crystal; space group; experiment; theory; heat of formation [eV atom⁻¹]
TbCaGe3; #59; -; r2SCAN; -0.7
beta-barium orthotitanate; -; formation enthalpy -2243 kJ/mol; r2SCAN; -3.3